Calculated properties

According to optB86b-vdW, CeCu2Si2 (space group I4/mmm) has a formation energy of -0.56 eV per atom.
According to revPBE+D3, paratellurite (TeO2) has an optical permittivity ε_opt of 5.91. As measured, it has an electronic permittivity of 5.38 (alpha, tetragonal paratellurite, single crystal, along c, 300 K, FT-IR reflectance).